DFT results

formula & space group & case & method & remark & result & experiment \\
\hline
CdTe & - & $\mathrm{Gd_{Cd}}$, 1 out of 16 & HSE & - & theoretical widest gap near the Fermi level 1.515 eV; net spin moment of the cell 6 μB; largest spin moment on one atom 6.912 μB & undoped CdTe (cubic, F-43m): band gap = 1.44 eV (direct) \\
HfSnSe$_{3}$ & P-1, #2 & - & HSE & - & theoretical widest gap near the Fermi level 0.435 eV; theoretical gap between filled and empty levels 0.435 eV & - \\
Se$_{2}$S & P2$_{1}$, #4 & $\mathrm{Sb_{Se}}$ (site 2 of 2), 1 out of 24 & evGW0@r²SCAN & - & theoretical widest gap near the Fermi level 1.304 eV; theoretical gap between filled and empty levels 1.304 eV & - \\
RuLa$_{2}$SrO$_{6}$ & R-3, #148 & - & GW (G₀W₀@r²SCAN) & doubtful & theoretical widest gap near the Fermi level 1.718 eV & - \\
In$_{2}$ScN$_{3}$ & Immm, #71 & $\mathrm{Va_{Sc}}^{0}$, periodic cell with 30 atoms & PBE0-1/3 & doubtful: the moment doesn't fit the electron count, so bands are partly filled on this k-mesh & theoretical widest gap near the Fermi level 1.916 eV; theoretical gap between filled and empty levels 0.000 eV; net spin moment of the cell 2.25 μB; largest spin moment on one atom 0.252 μB & - \\
CuSiO$_{3}$ & Pmma, #51 & - & LDA+U & not the ground state; doubtful & theoretical widest gap near the Fermi level 1.816 eV & CuSiO3 (dehydrated dioptase, R-3): band gap = 3.52 eV (powder, 300 K, UV-VIS reflectance) \\
Cs2CaI4 & I4/mmm & - & DD-r²SCANH & - & theoretical widest gap near the Fermi level 6.297 eV; theoretical gap between filled and empty levels 6.297 eV & - \\
beta-V$_{2}$O$_{5}$ & P2$_{1}$/m, #11 & $\mathrm{Al_{V}}$ (4-fold site), 1 out of 8 & HSE06+D3(BJ) & - & theoretical widest gap near the Fermi level 1.796 eV; theoretical gap between filled and empty levels 1.796 eV; net spin moment of the cell 2 μB; largest spin moment on one atom 0.793 μB & undoped V2O5 (orthorhombic alpha-V2O5, Pmmn): optical gap = 2.47 eV (powder, UV-Vis absorption) \\
CuSbS$_{2}$ & P-1, #2 & - & HSEsol & - & theoretical widest gap near the Fermi level 1.860 eV; theoretical gap between filled and empty levels 1.860 eV & CuSbS2 (Pnma): band gap = 1.5 eV (approximate) \\
ZnSnMg$_{2}$O$_{4}$ & Pm, #6 & $\mathrm{Va_{O}}^{0}$ (next to 1 Mg, 2 Sn and 1 Zn), periodic cell with 32 atoms & PBE0 & - & theoretical widest gap near the Fermi level 1.905 eV; theoretical gap between filled and empty levels 1.905 eV & - \\
post-perovskite MgGeO$_{3}$ & Cmcm, #63 & $\mathrm{Fe_{Ge}}$, x_Fe = 8.33% & LC-ωPBE & doubtful: the run may have ended in a false, metastable or unconverged electronic or spin state & theoretical widest gap near the Fermi level 9.094 eV; theoretical gap between filled and empty levels 9.094 eV; net spin moment of the cell 2 μB; largest spin moment on one atom 1.806 μB & undoped MgGeO3 (Pbca): optical gap = 5.68 eV (polycrystal, 295 K, diffuse reflectance) \\
Pb$_{2}$Cd$_{2}$RbCs$_{3}$ & Pm, #6 & $\mathrm{Va_{Cs}}^{0}$ (site 3 of 3), periodic cell with 32 atoms & r²SCAN50 & doubtful & theoretical widest gap near the Fermi level 1.683 eV; theoretical gap between filled and empty levels 1.683 eV & - \\
AlCr$_{2}$ScS$_{6}$ & R3, #146 & $\mathrm{Va_{Cr}}^{0}$ (site 2 of 2), periodic cell with 30 atoms & HSE & - & theoretical widest gap near the Fermi level 1.048 eV; theoretical gap between filled and empty levels 0.000 eV; net spin moment of the cell 12 μB; largest spin moment on one atom 3.066 μB & - \\
Li7VN4 & P42/nmc & - & HSE & - & theoretical widest gap near the Fermi level 3.483 eV; theoretical gap between filled and empty levels 3.483 eV & - \\
H$_{3}$OBr & - & nanosheet & HISS & - & theoretical widest gap near the Fermi level 6.890 eV; theoretical gap between filled and empty levels 6.890 eV & - \\
ringwoodite (Mg$_{2}$SiO$_{4}$) & - & - & DD-r²SCANH & - & theoretical widest gap near the Fermi level 9.204 eV; theoretical gap between filled and empty levels 9.204 eV & Mg2SiO4 (forsterite, Pnma): band gap = 8.4 eV (single crystal) \\
Bi$_{2}$O$_{2}$Se & I4/mmm, #139 & $\mathrm{Be_{Bi}}$, 1 out of 10 & HSE & - & theoretical widest gap near the Fermi level 1.462 eV; theoretical gap between filled and empty levels 0.000 eV & - \\
TaCoSr$_{2}$O$_{6}$ & Fm-3m, #225 & - & AM05+U & - & theoretical widest gap near the Fermi level 2.083 eV; theoretical gap between filled and empty levels 2.083 eV & - \\
Hf2Pt2AlSb & Fdd2 & neutral Sb-on-Al antisite, 24-atom cell & HSE & - & theoretical widest gap near the Fermi level 1.145 eV; theoretical gap between filled and empty levels 0.000 eV & - \\
In$_{2}$Ag$_{2}$GeSe$_{6}$ & Cc, #9 & - & r²SCAN0 & - & theoretical widest gap near the Fermi level 2.320 eV; theoretical gap between filled and empty levels 2.320 eV & band gap = 1.62 eV (100 K, optical absorption edge) \\
Cu2ZnSiSe4 & Pmn21 & - & optB86b-vdW & - & theoretical widest gap near the Fermi level 0.513 eV; theoretical gap between filled and empty levels 0.513 eV & band gap = 2.15 eV (wurtz-stannite, indirect, E perpendicular to c, extrapolated to 0 K) \\
TaMnBa$_{4}$O$_{8}$ & Cmmm, #65 & $\mathrm{H_{i}}^{0}$, periodic cell with 28 atoms & r²SCAN & - & theoretical widest gap near the Fermi level 0.390 eV; theoretical gap between filled and empty levels 0.390 eV & - \\
ZnCu$_{2}$GeS$_{2}$Se$_{2}$ & Fmm2, #42 & - & HSE & - & theoretical widest gap near the Fermi level 1.164 eV; theoretical gap between filled and empty levels 1.164 eV & ZnCu2GeS2Se2 (alloy, I-4): band gap = 1.69 eV (film, external quantum efficiency edge) \\
Sr$_{4}$N$_{2}$BrI & R-3m, #166 & $\mathrm{Va_{Sr}}^{0}$ (site 1 of 2), periodic cell with 32 atoms & DFT-LDA & doubtful: the moment doesn't fit the electron count, so bands are partly filled on this k-mesh & theoretical widest gap near the Fermi level 1.691 eV; theoretical gap between filled and empty levels 0.000 eV & - \\
RhLiNa$_{2}$H$_{6}$ & P-3m1, #164 & - & HSE & - & theoretical widest gap near the Fermi level 3.977 eV; theoretical gap between filled and empty levels 3.977 eV & - \\
Zn$_{3}$BeS$_{2}$Se$_{2}$ & Cmm2, #35 & $\mathrm{Va_{Se}}^{0}$, periodic cell with 32 atoms & HSE & - & theoretical widest gap near the Fermi level 3.083 eV; theoretical gap between filled and empty levels 3.083 eV & - \\
TiZr$_{2}$Pb$_{3}$O$_{9}$ & Amm2, #38 & $\mathrm{Va_{Zr}}^{0}$, periodic cell with 30 atoms & HISS & - & theoretical widest gap near the Fermi level 2.608 eV; theoretical gap between filled and empty levels 2.608 eV & - \\
BiBaLi & P6$_{3}$/mmc, #194 & $\mathrm{Ba_{Li}}^{0}$, periodic cell with 24 atoms & HSE & - & theoretical widest gap near the Fermi level 0.969 eV; theoretical gap between filled and empty levels 0.000 eV & - \\
LuF$_{3}$ & Pm-3m, #221 & - & r²SCAN+rVV10 & - & theoretical widest gap near the Fermi level 6.440 eV; theoretical gap between filled and empty levels 6.440 eV & - \\
In$_{3}$SbTe$_{6}$ & P2$_{1}$/m, #11 & - & HSE06+D3(BJ) & - & theoretical widest gap near the Fermi level 0.376 eV; theoretical gap between filled and empty levels 0.376 eV & - \\
Al$_{5}$GaAs$_{4}$Sb$_{2}$ & P2, #3 & $\mathrm{Se_{As}}$ (site 3 of 3), x_Se = 12.5% & TM & - & theoretical widest gap near the Fermi level 0.869 eV; theoretical gap between filled and empty levels 0.000 eV & - \\
AlIn$_{5}$P$_{5}$As & Pm, #6 & $\mathrm{Zn_{In}}$ (site 1 of 5), 1 out of 20 & AM05 & - & theoretical widest gap near the Fermi level 0.878 eV; theoretical gap between filled and empty levels 0.000 eV & - \\